First-principles data

[r2SCAN] TaHfSi₂ in P2₁/m, no. 11: volume = 16.0 Å³ per atom
[LDA] Al₃In in Pm3̄m, no. 221: volume = 18.1 Å³ per atom
[rigid-ion Morse (force field)] tin(IV) oxide in C2/c, no. 15: volume = 16.8 Å³ per atom [experiment: SnO2 (P42/mnm): volume 11.92 Å³/atom (diffraction)]
[PBEsol] Nb3V2CN4 in Amm2, +4.5% biaxial strain in the (010) plane: volume = 10.6 Å³ per atom
[SevenNet-0 (machine-learned potential)] Ge2STe in Cm (remark: doubtful: it relaxed to a cell whose proportions differ from the given one's by over 8%): volume = 26.7 Å³ per atom
[MACE-MPA-0 (machine-learned potential)] Sn₃SiS₈ in Immm, no. 71: volume = 22.6 Å³ per atom
[PBE] HfZrFe₂Si₂ in P6̄2m, no. 189: volume = 14.8 Å³ per atom
[PBEsol] AlPb₂NbO₆ in Pmm2, no. 25: volume = 12.2 Å³ per atom
[PBEsol+D3(BJ)] indium mononitride, under uniaxial strain of +1.6% in the [0001] direction: volume = 15.3 Å³ per atom [experiment: unstrained InN (P63mc): volume 15.39 Å³/atom (diffraction)]
[LDA] TiMoS₂Se₂ in P3m1, no. 156, under uniaxial strain of +1% in the [112̄0] direction: volume = 18.7 Å³ per atom
[PBEsol] LaYO3 in P3m1: volume = 14.6 Å³ per atom
[PET-OMAD-S (machine-learned potential)] MoRu₁₁ in R32, no. 155: volume = 13.5 Å³ per atom